Simulation summary

[HISS] CoPt3Ni2Si3 in Imm2, uniaxial strain ∥ [001]: +1%: calculated band gap = 0.0 eV
[DFT (LDA)] C8H20Cl4Se2Sn in P21/c, P = 2 GPa: calculated band gap = 2.6 eV
[r2SCANh] LiVOsSn in F-43m: calculated band gap = 1.0 eV
[HSE06+D3(BJ)] CuS2TaO7 in Cmcm: calculated band gap = 2.3 eV
[DFT-HSE06] Mg2HgZnS4 in Cm, ε_biax = -1.5% in the (010) plane: calculated band gap = 2.5 eV
[LAK] MgRuCuZn in Pmmm, ε_biax = +3.6% in the (001) plane: calculated band gap = 0.0 eV
[DFT-PBEsol] Ni2CuSe6 in C2/m, uniaxial strain ∥ [010]: -1%: calculated band gap = 0.0 eV
[evGW@r2SCAN] Y6ScInN8 in P2/m: calculated band gap = 1.2 eV
[DFT-HSE06] Ga6As3P2Sb in Cm: calculated band gap = 0.8 eV
[DFT-HSE06] AuCu3-type UIn3: calculated band gap = 0.0 eV; vs experimental value: band gap = 0 eV (AuCu3 type, a metal, no gap)
[DFT-PBEsol] Cd5Zn3S7Te in Cm: calculated band gap = 0.9 eV
[rSCAN] Pb4HgS3Se2 in I4/mmm: calculated band gap = 0.0 eV
[HLE17] Sc2YAlN4 in Cmm2: calculated band gap = 0.9 eV
[r2SCANh] ZnGaAsS in R3m, +0.8% biaxial strain in the (0001) plane: calculated band gap = 1.9 eV
[DFT-PBEsol] Rb2TeSeS4 in P1: calculated band gap = 1.3 eV
[DFT-r2SCAN] MnPtCo3Ni3 in Amm2, +1.5% biaxial strain in the (010) plane: calculated band gap = 0.0 eV
[B3LYP] CaOF in C2/m: calculated band gap = 6.1 eV
[DFT-HSE06] GeC2As4 in Pn-3m: calculated band gap = 0.0 eV
[DFT-HSE06] ZnCdHg3S2Te3 in Pm: calculated band gap = 0.0 eV
[LAK] PdTa2O6 in Cmmm: calculated band gap = 0.0 eV
[DFT-HSE06] lead(IV) sulfide (PbS2) in I4/mcm: calculated band gap = 0.6 eV
[DFT-HSE06] Ta2Co2AlAs in I-42d: calculated band gap = 1.3 eV
[SCAN+rVV10] calcium indate (CaIn2O4) in R-3m: calculated band gap = 1.1 eV; vs experimental value: CaIn2O4 (orthorhombic, Pnma): band gap = 3.88 eV (powder, diffuse reflectance)
[MVS] Mn2CuGa in F-43m: calculated band gap = 0.0 eV